r2SCAN+rVV10 run on cubic perovskite cesium germanium iodide finished: volume = 40.6 Å³ per atom [measured: CsGeI3 (R3m): volume 42.79 Å³/atom (293 K, diffraction)]
DFT-PBE run on TiNbCSe (P-3m1) finished: energy of formation = -0.87 eV per atom
r2SCAN+rVV10 run on Cs₃Au₃Bi₂ (R3̄m, #166) finished: volume = 36.8 Å³ per atom
DFT-PBE run on LaBN2 (R-3m) finished: net moment = 0.00 μB per atom